Simulation summary

| formula | symmetry | case | method | calculated VBM–CBM gap [eV] | observed |
|---|---|---|---|---|---|
| CrBr3 | R-3, No. 148 | - | HSE06 hybrid DFT | 2.8 | optical gap = 1.48 eV (1.6 K, photoluminescence) |
| In3Ga5As8 | Amm2, No. 38 | - | DFT-LDA | 0.0 | - |
| MgZnCl4 | P2/m | sheet, 1 layer | LDA (VWN) | 4.3 | - |
| Rh2O3(II)-type Al2O3 | - | - | HSE06@PBE | 7.1 | Al2O3 (phase not stated): band gap = 8.8 eV (direct) |